DFT results

* C10H12N2 (P2_1/c, no. 14): GW (G0W0@r²SCAN) calculated E_gap 6.52 eV
* Li2O (Pnma, no. 62), at 16 GPa: HSE06 calculated E_gap 9.11 eV [measured: Li2O (Fm-3m) at ambient pressure: band gap = 8.0 eV]
* BaGd2Se3 (C2/m), -0.8% biaxial strain in the (100) plane: HSE06 calculated E_gap 0.00 eV
* ZrTa3Pt2Ge4 (Cm, no. 8), -0.5% uniaxial strain along [001]: HSE06 calculated E_gap 0.00 eV
* ZnSe (Fm-3m, no. 225), at 4 GPa: HSE06 calculated E_gap 0.00 eV [measured: ZnSe (phase not stated) at ambient pressure: band gap = 2.8 eV (77 K)]
* RbNaPb2P2 (P3m1): LDA calculated E_gap 0.39 eV
* FeCu2 (Fmmm): PBEsol+DMFT (remark: not the ground state) calculated E_gap 0.00 eV
* BaLaAgS3 (Cmcm): B3LYP calculated E_gap 3.22 eV